DFT results

formula; symmetry; system; functional; remark; result; experiment
Li2GaBS4; I-4; -; PBEsol; without LO-TO splitting; maximum zone-center phonon frequency (no LO-TO splitting) 642 cm^-1; -
triclinic ZrAuCl6; P-1; -; r²SCAN+D3(BJ); -; "unit-cell edge length a 5.994 Å; unit-cell parameter b 6.447 Å; c lattice constant 6.615 Å; density 4.137 g/cm³; average nearest-neighbor distance 2.422 Å"; -
SnPbGe2; Pmc21; +1.6% biaxial strain in the (001) plane; r2SCAN; without LO-TO splitting; maximum zone-center phonon frequency (no LO-TO splitting) 218 cm^-1; -
AuAgF6; R-3; -; HSE06; -; "c lattice constant 14.93 Å; density 4.841 g/cm³; average nearest-neighbor distance 1.968 Å"; a = 5.284, c = 15.045 Å (299 K, synchrotron powder XRD)